lithium hydride (space group No. 225), neutral H vacancy (V_H), 54-atom supercell | GGA-PBEsol | average outward displacement of the defect's nearest neighbors 0.053 Å | displacement d_max of the most displaced host atom 0.053 Å
Al2B3N5 (space group No. 160), neutral Al vacancy (V_Al) (site 1 of 2), 40-atom supercell | rSCAN (remark: doubtful: the moment doesn't fit the electron count, so bands are partly filled on this k-mesh) | total magnetic moment per cell 1.989 μB | largest local magnetic moment (spin contribution) 0.547 μB
AlGa2PSb2(11-20) (space group No. 156), film thickness 8.4 Å | GGA-PBE | calculated Eg (direct) 1.147 eV
MoC (space group P63/mmc), (10-10) surface, 12.6 Å film | rVV10 | near-Fermi-level density of states (DOS, window half-width ≈ 0.2 eV) 0.391 states/eV per atom
AlBNP (space group No. 156) | HSE06@PBE | calculated E_gap 2.12 eV
epsilon-gallium telluride, two-dimensional crystal, 1-layer | HSE06@PBE | calculated Eg (direct) 2.635 eV; vs measured: GaTe (P63/mmc): smallest direct gap = 1.45 eV (film, optical transmission)
calcium chloride(111) (space group No. 225), film thickness 15.3 Å | PET-OMAD-S (machine-learned potential) | γ_surf 0.18 J m⁻²
Pb2SSe(11-20) (space group No. 166), film thickness 10.6 Å | r²SCAN | electron affinity χ 4.25 eV
PtIrGeSi(010) (space group No. 11), film thickness 7.2 Å | PET-OMat-S (machine-learned potential) | γ_surf 1.49 J m⁻²
InSc2YN4(100) (space group No. 119), film thickness 6.9 Å | GGA-PBEsol | mean nearest-neighbor separation 2.219 Å | vertical distance between the film's topmost and bottommost nuclei 4.711 Å | shortest interatomic distance 2.156 Å
AlGaPN (space group No. 25), neutral native Al interstitial (Al_i), 32-atom supercell | r²SCAN | near-Fermi-level density of states (DOS, window half-width ≈ 0.4 eV) 0.106 states/eV per atom
ScLa7 (space group No. 187) | PET-OMat-S (machine-learned potential) | V/N 35.8 A^3/atom